Calculated properties

According to PBE0@PBE, a free-standing 2D crystal of SnBiSbS4 (remark: doubtful: the k-points may have missed a band edge, or a crossing of bands) has a VBM depth below vacuum of 6.4 eV. According to PBE0@PBE, the (100) HfZr4O10 surface [I4/m, no. 87] (8.0 Å thin film) has a VBM depth below vacuum of 5.6 eV. At the PBE0@PBE level, the (001) surface of BaGeO3 [P212121] (19.3 Å film) shows a VBM depth below vacuum of 6.9 eV. At the DFT (PBE) level, the (11-20) ScGaN2 surface [P3m1, no. 156] (5.1 Å thin film) shows a VBM depth below vacuum of 4.4 eV. At the DFT (LDA) level, an I_S center (site 3 of 4) in a sheet of Mo3S4Se2 (on 1 of 12 sublattice sites) (remark: doubtful) shows a VBM depth below vacuum of 4.2 eV. At the DFT (LDA) level, a free-standing 2D crystal of MoSSe [Cm, no. 8] (number of layers: 2) (remark: doubtful) shows a VBM depth below vacuum of 5.5 eV. At the PBE0@PBE level, the (100) GaAlAs2 surface [C2, no. 5] (14.2 Å thin film) shows a VBM depth below vacuum of 5.9 eV. According to DFT (PBEsol), the (001) rutile HfO2 surface (4.8 Å thin film) has a VBM depth below vacuum of 4.7 eV. According to hybrid DFT (HSE06), the (11-20) MgScGaO4 surface [R3m, no. 160] (6.6 Å thin film) has a VBM depth below vacuum of 6.9 eV. According to DFT (PBEsol), a slab cut parallel to the (110) plane of SnPtTe4 (around 11 Å thick, {100} surface in the parent cubic setting, substitutional Zr on the outermost Pt sites) has a VBM depth below vacuum of 4.9 eV. According to DFT (PBEsol), the (100) In2AlAs3 surface [I-4m2, no. 119] (6.3 Å thin film) has a VBM depth below vacuum of 5.0 eV. At the revPBE+D3(BJ) level, the (11-20) Li2Ag2Cl3Br surface [R3m, no. 160] (3.8 Å thin film) shows a VBM depth below vacuum of 6.4 eV. According to HSE06@PBE, a sheet of BiSbSeTe2 [R3m] (2 layers) (remark: doubtful) has a VBM depth below vacuum of 5.1 eV. According to DFT (LDA), a sheet of α-GeSe [Pnma] (2 layers) has a VBM depth below vacuum of 4.4 eV. Experimentally, GeSe (orthorhombic (GeS-type, Pnma)) has an ionisation energy of 5.47 eV (photoemission). At the PW91 level, a (11-20) film of Ge3C (about 7 Å thick) shows a VBM depth below vacuum of 4.1 eV. At the DFT (PBE) level, the (110) diamond-cubic Ge surface [Fd-3m, no. 227] (H-passivated thin film, t = 10.1 Å) shows a VBM depth below vacuum of 4.4 eV. According to PW91, the (110) Si3C2Ge surface [C222_1, no. 20] (4.5 Å thin film) has a VBM depth below vacuum of 4.2 eV. At the DFT (PBE) level, the (010) HfZrO4 surface [Pmmn, no. 59] (3.5 Å thin film) shows a VBM depth below vacuum of 5.9 eV. At the optB86b-vdW level, a sheet of WSeS [C2/m] (2 layers) shows a VBM depth below vacuum of 5.2 eV. At the PBEsol+D3(BJ) level, a sheet of Sb2OTe2 [C2/m] (2 layers) shows a VBM depth below vacuum of 4.4 eV. At the DFT (PBEsol) level, a free-standing 2D crystal of WMoTe4 [Cm, no. 8] (1L) shows a VBM depth below vacuum of 4.8 eV. According to r2SCAN+D3(BJ), a free-standing 2D crystal of SiS2 [P4_2/nmc, no. 137] (number of layers: 4) has a VBM depth below vacuum of 5.9 eV. At the PW91 level, the (110) chalcopyrite AgGaS2 surface [I-42d, no. 122] (8.2 Å thin film) shows a VBM depth below vacuum of 6.0 eV. According to DFT (r2SCAN), a free-standing 2D crystal of Hf2ZrS6 has a VBM depth below vacuum of 6.6 eV. According to PBE+D3, a free-standing 2D crystal of SnSSe [Pm, no. 6] (number of layers: 2) has a VBM depth below vacuum of 6.3 eV. According to SCAN, a (110) film of InAs (about 11 Å thick, with Sb for the outermost As) has a VBM depth below vacuum of 4.6 eV. At the PBE+D3(BJ) level, a free-standing 2D crystal of PbTiBr6 [R3, no. 146] (1L) shows a VBM depth below vacuum of 6.7 eV. At the DFT (PBEsol) level, the (11-20) MgCd2O3 surface [P3m1, no. 156] (3.4 Å thin film) shows a VBM depth below vacuum of 5.7 eV. According to DFT (PBEsol), a free-standing 2D crystal of Bi2Te2S [R3m, no. 160] (number of layers: 2) (remark: doubtful) has a VBM depth below vacuum of 4.7 eV. At the PBE+D3(BJ) level, a sheet of TiPt2S2Se4 [Cm] (2 layers) (remark: doubtful) shows a VBM depth below vacuum of 5.5 eV. According to DFT (PBE), the (11-20) InAlPSb surface [R3m, no. 160] (10.8 Å thin film) has a VBM depth below vacuum of 5.0 eV. According to DFT (LDA), the (001) KSbSe2 surface [P2/c, no. 13] (6.3 Å thin film) has a VBM depth below vacuum of 5.1 eV.